First-principles data

Ti3SiO [Cmcm, orthorhombic] was studied in DFT (r2SCAN), where its elongation of the equilibrium morphology equals 1.28, its ECS flatness equals 1.07, its percentage of total facet area from the dominant form in the equilibrium morphology equals 54 %, its surface energy weighted by Wulff facet area fractions equals 1.88 J m⁻², its formation energy at a particle size of 5 nm equals -1.394 eV/atom and its Wulff shape sphericity Ψ equals 0.90.

the rubidium lead titanium oxide Rb2PbTi2O6 [I4/mmm, tetragonal] was studied in DFT (r2SCAN), where its magnetic moment equals 0.00 Bohr magnetons per atom.

intermetallic Ca3Pd12Ag [Im-3m, cubic] was studied in BEEF-vdW, where its volume per atom equals 17.7 Å³/atom.

Within DFT (r2SCAN), Mn3ZnN antiperovskite is found to have a ρ_calc of 6.62 g cm⁻³, a signed distance to the hull of all other phases (positive above) of -32 meV/atom, a cohesive energy of the solid of 3.56 eV/atom and a DOS(E_F) of 0.37 per eV per atom.

BaSc19C15 [I4] was studied in a learned potential, on a structure that the potential relaxed and DFT didn't, where its volume after relaxation with a machine-learning interatomic potential instead of DFT equals 15.38 Å³/atom, its MLFF formation energy E_form of the MLFF-optimised structure without DFT re-optimisation equals -0.484 eV/atom and its ML-potential decomposition energy (negative if stable, structure relaxed by the potential and not by DFT) equals 134 meV/atom.

PrBr2Cl [P21/m, monoclinic] was studied in DFT (PBEsol), where its f-electron excitation energy to the unoccupied bands in the Hubbard-I approximation equals 5.8 eV.

The (100) surface plane of palladium gallium boride Pd6Ga2B [Fm-3m, cubic] was studied in DFT (PBEsol), where its specific surface energy equals 1.58 J m⁻².

the gadolinium silver copper oxide Gd16AgCu15O48 [C2/m, monoclinic] was studied in hybrid DFT (HSE06), where its ρ_calc equals 8.18 g cm⁻³ and its signed distance to the hull of all other phases (positive above) equals 136 meV/atom.

Within DFT (r2SCAN), the strontium ruthenium oxide Sr2Ru3O12 [I41/a, tetragonal] is found to have a rigidity modulus of 16 GPa and a Young modulus of 42 GPa.

Within DFT (r2SCAN), the yttrium iron boride YFe11B [P4/nmm, tetragonal] is found to have a volume per atom of 12.5 Å³/atom.

Within DFT (r2SCAN), intermetallic TaW [Cmmm, orthorhombic] is found to have a bulk modulus B of 256 GPa.

The (001) surface of WAl3 [C2/m] was studied in PET-MAD, where its E_ads(CO, molecular) (MLIP energies and geometries) equals -0.68 eV.

Within DFT (r2SCAN), BaPbGaTaO6 [F-43m, cubic] is found to have a volume per atom of 12.8 Å³/atom.

Ho2OCl3 [C2/m, monoclinic] was studied in hybrid DFT (HSE06) (remark: without spin-orbit coupling), where its minimum vertical separation between the two lowest conduction bands near the CBM (HSE06, up to 5 eV) equals 0.57 eV.

Within r2SCAN+rVV10, the (100) surface plane of lithium bismuth sulfide Li7BiS2 [P41212, tetragonal] is found to have an E_vac − E_VBM of 3.92 eV.

the lutetium tantalum boride LuTa2B6 [R-3m, rhombohedral] was studied in DFT (r2SCAN), where its volume per atom equals 9.6 Å³/atom.

Within DFT (r2SCAN), CsRbSc2Hf6N10 [Pm, monoclinic] is found to have a volume per atom of 13.5 Å³/atom.

Within r2SCAN+rVV10, intermetallic RhCuAl2 [Cmme, orthorhombic] is found to have a ΔH_f of -0.74 eV/atom.

Within DFT (r2SCAN), the magnesium aluminum phosphide Mg9Al2P8 [Cc, monoclinic] is found to have a volume per atom of 21.7 Å³/atom.

Within HSE06+D3, SiC [R3m, rhombohedral] is found to have a volume per atom of 10.1 Å³/atom. Experiment gives SiC (P3m1) a volume of 10.34 Å³/atom (diffraction).

YNb3O6 [P-1] was studied in DFT (r2SCAN), where its volume per atom equals 12.9 Å³/atom.

Within hybrid DFT (HSE06), K4Zn2OS3 [Cm, monoclinic] is found to have a magnetic moment of 0.00 Bohr magnetons per atom.

Within DFT (r2SCAN), RbHfAsS [Pmmn, orthorhombic] is found to have a signed distance to the hull of all other phases (positive above) of 27 meV/atom and a DOS(E_F) of 0.00 per eV per atom.

Within DFT (r2SCAN), Rh5Ge3 [P-3m1] is found to have a magnetic moment of 0.00 Bohr magnetons per atom.